At the vdW-DF2 level, Cl at the P position in Pd5ZnP (P4/mmm, #123) (1/4 substitution) shows a density of states within about 0.4 eV of the Fermi level of 0.413 states/eV per atom.
According to DFT (PBEsol), Au3Ag (0001) (P6_3/mmc, #194) (7.2-Å-thick slab) has a density of states within about 0.2 eV of the Fermi level of 0.421 states/eV per atom.
According to HSE06 hybrid DFT, La5IrGa2 (100) (Pbam, #55) (7.9-Å-thick slab) has a work function of 2.46 eV.
At the revTPSS level, hexagonal gallium telluride shows a calculated widest gap near the Fermi level of 0.340 eV and a calculated gap between filled and empty levels of 0.340 eV. In the lab, GaTe (P63/mmc) shows a smallest direct gap of 1.45 eV (film, optical transmission).
At the HSE06 hybrid DFT level, Sc4C2SbTe (11-20) (P-6m2, #187) (5.2-Å-thick slab) shows a calculated band gap of 0.00 eV.
At the DFT (PBEsol) level, Mn substituting for Ti (11-fold site) in Ti (P6/mmm) (1 in 36) shows a density of states within about 0.4 eV of the Fermi level of 1.200 states/eV per atom.
According to DFT (PBEsol), the (100) surface of Co2Pt (Pnma) (5.1 Å film) has a calculated band gap of 0.00 eV.
According to DFT (PBEsol), Ti at the Cu position in chalcostibite copper antimony disulfide (1/8 substitution) (remark: doubtful) has a net spin moment of the cell of 0.407 μB and a largest spin moment on one atom of 0.219 μB.
At the r2SCAN meta-GGA level, a neutral O vacancy defect (site 4 of 6) in ordered Cd0.5Zn0.5O (P3m1, #156) (36 atoms/cell) shows a mean outward shift of the defect site's first shell of neighbours of -0.106 Å and a largest shift of a host atom of 0.357 Å.
According to DFT (PBEsol), a neutral Sn interstitial in Ag6InSn (P-6m2) (24-atom cell, from the pure elements) (remark: doubtful) has a formation energy of 3.00 eV.
According to PET-OMat-S (machine-learned potential), Hf at the Ti position (site 2 of 3) in Ti5Ru6Zn (C2/m, #12) (1/10 substitution) has a substitution energy of 0.05 eV.
At the DFT-LDA level, Pd5Sn (010) (Cmmm, #65) (11.4-Å-thick slab) shows a work function of 5.32 eV.